Computed values

rhombohedral Sc$_{2}$GeTe (R3m) / r2SCAN / mean atomic volume 23.6 A^3/atom
rhombohedral SrAgIn$_{2}$ (R3m) / WC / mean atomic volume 27.7 A^3/atom
Sn3GeO8 (P-4m2), at 10 GPa / r2SCAN+D3(BJ)-ATM / mean atomic volume 12.1 A^3/atom
GaO (Imm2), +0.5% uniaxial strain along [010] / LDA / mean atomic volume 15.0 A^3/atom
tetragonal Cs$_{2}$ZnCl$_{2}$Br$_{2}$ (I4/mmm) / r2SCAN+D3(BJ) / mean atomic volume 32.5 A^3/atom
monoclinic RhPt$_{2}$Zn (C2/m) / HSE06 / mean atomic volume 14.3 A^3/atom
rhombohedral Li$_{2}$Hg$_{2}$PSb (R3m), under uniaxial strain of -0.5% in the [1$\bar{1}$00] direction / PBEsol / mean atomic volume 21.4 A^3/atom
hexagonal LiAuSi$_{2}$ (P$\bar{6}$m2) / PBEsol / mean atomic volume 29.2 A^3/atom
tetragonal SnSi$_{11}$ (P$\bar{4}$m2) / r2SCAN / mean atomic volume 21.2 A^3/atom
KI2 (R-3m) / WC / mean atomic volume 53.0 A^3/atom
TaSn (P213) / r2SCAN / mean atomic volume 19.9 A^3/atom
triclinic GaPOS$_{3}$ (P1) / SevenNet-0 (machine-learned potential) / mean atomic volume 21.6 A^3/atom
rhombohedral Mg$_{2}$Hg$_{3}$Se$_{3}$Te$_{2}$ (R3m), ε$_{biax}$ = +3% in the (0001) plane / PBEsol+D3(BJ) / mean atomic volume 30.3 A^3/atom
cubic MgNiCuZn (F$\bar{4}$3m), pressure: 7.5 GPa / HSE06 / mean atomic volume 12.5 A^3/atom
rhombohedral Nb$_{2}$AuC (R$\bar{3}$m) / PBEsol / mean atomic volume 14.7 A^3/atom
tetragonal HfTiSn (I4mm) / optB88-vdW / mean atomic volume 20.6 A^3/atom
tetragonal Al$_{2}$S$_{3}$ (aluminum sulfide) (I4$_{1}$md) / PET-MAD-S 1.6+D3(BJ) (machine-learned potential) / mean atomic volume 23.5 A^3/atom
trigonal Zn$_{3}$Mg$_{3}$Se$_{5}$Te (P3m1) / r2SCAN+SOC / mean atomic volume 25.5 A^3/atom
tetragonal MgHf$_{2}$Au$_{3}$ (P4/mmm) / PBEsol / mean atomic volume 18.3 A^3/atom
rhombohedral Sc$_{2}$MoAl$_{3}$ (R$\bar{3}$m) / PET-OMAD-S (machine-learned potential) / mean atomic volume 17.8 A^3/atom
cubic ZnIr$_{2}$Se$_{4}$ (Fd$\bar{3}$m) / LDA / mean atomic volume 20.0 A^3/atom
orthorhombic BeZnTe$_{2}$ (Pmc2$_{1}$) / HSEsol / mean atomic volume 24.8 A^3/atom
orthorhombic LuNbO$_{4}$ (lutetium niobate) (Cmc2$_{1}$) / r2SCAN / mean atomic volume 13.0 A^3/atom
orthorhombic SrCaMgAsSb (Cmc2$_{1}$) / r2SCAN / mean atomic volume 29.6 A^3/atom
orthorhombic MgScPt (Cmcm), ε$_{biax}$ = -3% in the (001) plane / r2SCAN+SOC / mean atomic volume 18.1 A^3/atom
tetragonal Zn$_{2}$SnSe$_{4}$ (I$\bar{4}$), pressure: 1.5 GPa / MACE-MPA-0 (machine-learned potential) / mean atomic volume 25.7 A^3/atom
rhombohedral TlInS$_{2}$ (thallium indium disulfide) (R3m) / PET-OMAD-S (machine-learned potential) / mean atomic volume 23.4 A^3/atom [lab value: TlInS2 (P63/mmc): volume = 23.43 Å³/atom (diffraction)]
orthorhombic SiC (silicon carbide) (Cmmm), ε$_{biax}$ = -0.8% in the (001) plane / HSE06+D3(BJ) / mean atomic volume 13.9 A^3/atom [lab value: unstrained SiC (24-layer polytype, R3m): volume = 10.37 Å³/atom (diffraction)]
monoclinic ordered In$_{2}$Se$_{1.5}$S$_{1.5}$ (Cm) / r2SCAN+D3(BJ) / mean atomic volume 24.5 A^3/atom
rubidium lithium bismuth bromide (RbLi2BiBr6) (R-3) / PBEsol / mean atomic volume 34.1 A^3/atom
tetragonal Ba$_{2}$CoAuN (P4/mmm) / HSE06 / mean atomic volume 23.3 A^3/atom
monoclinic VP$_{2}$ (vanadium diphosphide) (C2/m) / BEEF-vdW / mean atomic volume 13.7 A^3/atom